Calculated properties

crystal	symmetry	system	functional	remark	computed energy band gap [eV]	experiment
Mg2Pd6Pt	P42/mnm	-	DFT (r2SCAN)	-	0.00	-
Ca2(BO3)F	Pnma	-	hybrid DFT (HSE06)	-	6.09	-
NbO2F	P42/m	-	DD-RSH-CAM with spin-orbit coupling	-	6.48	NbO2F (alloy, Pm-3m): band gap 3.2 eV
LiGaTe2	Pna21	-	hybrid DFT (HSE06)	-	2.43	LiGaTe2 (chalcopyrite, I-42d): band gap 2.31 eV
BiOF	I-4	-	DFT (r2SCAN)	-	3.60	BiOF (P4/nmm): band gap 3.4 eV
SrSc3As3	P4/mmm	-	DFT (r2SCAN)	-	0.00	-
Na3La9Gd4Ru4I20	P1	-	hybrid DFT (HSE06)	-	0.52	-
rhombohedral Hg	-	-	r2SCAN+rVV10	-	0.00	band gap 0 eV (solid, a metal, no gap)
LaNiSb	F-43m	-	DFT (r2SCAN)	-	0.57	-
AgSbTeS	Pnma	start: HSE06	GW (G₀W₀@HSE06)	-	1.79	-
ordered BaZr0.75Ti0.25B2O6	R-3c	-	hybrid DFT (HSE06)	-	4.72	-
Bi2IrSe5	P21/m	-	HSE06+D3	-	1.07	-
Y3MgSn2	P42/mmc	-	DFT (r2SCAN)	-	0.00	-
NbO2	P21/c	-	DFT (r2SCAN)	-	0.41	NbO2 (I41/a): band gap 0.88 eV
TlFeO(CO3)	P21/c	-	r2SCAN+U	-	2.49	-
Li2BeCl4	P-3m1	-	r2SCAN0	-	8.83	-
TaOs2	I41/amd	-	DFT (r2SCAN)	-	0.00	-
BaBiVO5	Cm	-	G0W0 with spin-orbit coupling	-	4.21	-
Cm2Zr2O7	Fd-3m	-	hybrid DFT (HSE06)	-	4.08	-
Cr14Ni3Al4B14	Cmmm	-	hybrid DFT (HSE06)	-	0.00	-
InAlN2	Pna21	-	hybrid DFT (HSE06)	-	2.82	Al0.5In0.5N (alloy, wurtzite, P63mc): optical gap 2.56 eV (film, sputtered on sapphire, degenerate n-type 10^20-10^21 cm-3, Burstein-Moss shifted)
NiCF6	P21	nonmagnetic calculation	r2SCAN+rVV10	-	0.00	-
NaTbO2	R-3m	-	DFT (r2SCAN)	4f levels left out	4.94	-
BaB4O7	Pmn21	-	hybrid DFT (HSE06)	-	8.73	-